DFT results

| Compound | Space group | Case | experimental value | Theory | Remark | Result |
|---|---|---|---|---|---|---|
| AlAs<sub>3</sub>B<sub>3</sub>Ga<sub>2</sub>N<sub>3</sub> | P-62m | - | - | PBE+D3(BJ) | doubtful: the cell and its end members may not have kept one structure | energy of mixing from GaBNAs and AlBNAs in the P-6m2 structure -1.763 meV/atom |
| Mn<sub>2</sub>NiPd | P4/mmm | (110) face, slab thickness = 8.1 Å | - | vdW-DF-C09 | doubtful: it includes the strain energy of another functional's geometry | surface energy 2.27 J/m2 |
| Ac<sub>2</sub>BrClO<sub>2</sub> | P4mm | - | - | r2SCAN meta-GGA | - | static permittivity 13.3 |
| NaYF4 | R-3m | (11-20) surface, 5.7 Å film | - | WC | doubtful: it includes the strain energy of another functional's geometry | surface energy 0.48 J/m2 |
| HfZr3N4 | P-1 | neutral N vacancy (next to 2 Hf and 4 Zr), 32-atom cell | - | DFT (PBEsol) | - | density of states within about 0.4 eV of the Fermi level 0.323 states/eV per atom |
| moganite (O<sub>2</sub>Si) | C2/c | N<sub>O</sub> defect (site 2 of 3), 4.17% N-doped | undoped O2Si (phase not stated): band gap 9.0 eV (300 K) | DFT (PBEsol) | - | calculated widest gap near the Fermi level 4.045 eV; calculated gap between filled and empty levels 0.725 eV |
| Ge<sub>5</sub>Si | P6<sub>3</sub>mc | Ge<sub>Si</sub><sup>0</sup> defect, supercell size: 48 atoms | - | HSE06 hybrid DFT | - | calculated widest gap near the Fermi level 0.441 eV; calculated gap between filled and empty levels 0.441 eV |
| MnNb | Cmmm | - | - | PET-OMat-S (machine-learned potential) | without LO-TO splitting | top optical phonon 258 cm-1 |
| β-BiI | C2/m | Se substituting for I (site 2 of 2), 1 in 12 | - | DFT-LDA | doubtful: it includes the strain energy of another functional's geometry | substitution energy 1.09 eV |
| rock-salt SrS | Fm-3m | - | volume 27.27 Å³/atom (diffraction) | DFT-LDA | - | volume 25.9 Å³/atom |
| Cd<sub>2</sub>SeTe | R3m | (11-20) face, slab thickness = 8.9 Å | - | HSE06@PBE | - | calculated smallest direct gap 2.042 eV |
| CdHg<sub>2</sub>S<sub>6</sub>Zn<sub>3</sub> | P1 | - | - | Stillinger-Weber (force field) | - | volume 22.3 Å³/atom |
| Al<sub>2</sub>Cl<sub>3</sub>F<sub>3</sub> | Fmmm | - | - | r2SCAN meta-GGA | - | mean electron mass 0.40 m_e |
| MoReSe<sub>4</sub> | Cm | - | - | PBE+D3(BJ) | - | density of states within about 0.2 eV of the Fermi level 0.409 states/eV per atom |
| zinc-blende OZn | - | (110) face, slab thickness = 6.4 Å | OZn (P63mc): ionisation energy 8 eV (approximate) | r2SCAN meta-GGA | - | ionization energy 6.09 eV |
| Cd3F2Br4 | I4/mmm | (100) surface, 8.1 Å film | - | DFT (PBE) | - | ionization energy 7.23 eV |
| CdHgTe<sub>3</sub>Zn | Imm2 | (100) face, slab thickness = 6.7 Å | - | DFT (PBEsol) | - | calculated smallest direct gap 1.193 eV |
| MgSe<sub>2</sub>Zn | P-4m2 | - | - | rev-vdW-DF2 | - | volume 25.3 Å³/atom |
| MgS | P3m1 | S<sub>Mg</sub><sup>0</sup> defect (site 7 of 8), 64-atom host supercell, Mg-rich regime | - | MS2 | doubtful: it includes the strain energy of another functional's geometry | defect formation energy 8.63 eV |
| SSb<sub>2</sub>SeTe | Pm | - | - | PET-OMat-S+D3(BJ) (machine-learned potential) | - | shear modulus (Hill average) 18.37 GPa; Young's modulus (Hill average) 47.06 GPa; highest zone-centre vibration of the computed cell 228.5 cm⁻¹; energy of mixing from Sb2Se2Te and Sb2S2Te in the R3m structure 5.351 meV/atom; Poisson's ratio (Hill average) 0.281 |
| GeSb2Se4 | R3m | sheet, 1 layer | - | rev-vdW-DF2 | - | energy of formation -0.20 eV/atom |
| S<sub>2</sub>W | - | W<sub>S</sub><sup>0</sup> defect in a sheet, supercell size: 36 atoms | - | DFT (PBEsol) | - | net spin moment of the cell 2 μB; largest spin moment on one atom 1.828 μB |
| SSeZn<sub>2</sub> | P-4m2 | V<sub>Zn</sub><sup>0</sup> defect, 32-atom supercell, elemental reference states | - | MACE-MPA-0+D3(BJ) (machine-learned potential) | - | defect formation energy 2.83 eV |
| InAlSb2 | R3m | (11-20) surface, 9.0 Å film | - | DFT (PBEsol) | - | electron affinity 4.04 eV |
| CoPt | - | thin film exposing the (110) face, thickness ~11 Å, Pd replacing the outermost Pt atoms | - | WC | - | density of states within about 0.2 eV of the Fermi level 1.278 states/eV per atom; spin polarisation near the Fermi level -71.59 %; largest spin moment on one atom 2.041 μB |
| CoCu2 | C2/m | (100) surface, 6.1 Å film | - | DFT (PBEsol) | - | density of states within about 0.2 eV of the Fermi level 1.122 states/eV per atom; spin polarisation near the Fermi level -68.18 %; largest spin moment on one atom 1.569 μB |
| AlCaInO<sub>4</sub> | R3m | (11-20) face, slab thickness = 8.5 Å | - | DFT (PBEsol) | - | surface energy 0.73 J/m2 |
| AlAs<sub>4</sub>Ga<sub>5</sub>Sb<sub>2</sub> | P1 | - | - | r2SCAN meta-GGA | - | density 5.145 g/cm³; mean distance to the nearest neighbour 2.492 Å; lattice constant a 5.828 Å; lattice constant b 5.832 Å; lattice constant c 9.197 Å; mean distance from Sb to its 4 nearest neighbours 2.621 Å |
| Al5P3As2 | Imm2 | (010) surface, 9.8 Å film | - | r2SCAN meta-GGA | - | surface energy 0.88 J/m2 |
| NiPd | Pmmn | (001) face, slab thickness = 16.2 Å | - | DFT (PBE) | - | mean distance to the nearest neighbour 2.540 Å; distance between the film's outermost nuclei 14.63 Å; shortest distance between two atoms 2.508 Å |
| NbO<sub>4</sub>W | Cmmm | - | - | RPBE | - | density of states within about 0.4 eV of the Fermi level 0.431 states/eV per atom |
| corundum-type Ti2O3 | R-3c | (0001) surface, 6.9 Å film | Ti2O3 (R-3c): work function 3.9 eV (single crystal, (10-12) face, UHV cleaved) | DFT (PBEsol) | - | work function 3.13 eV |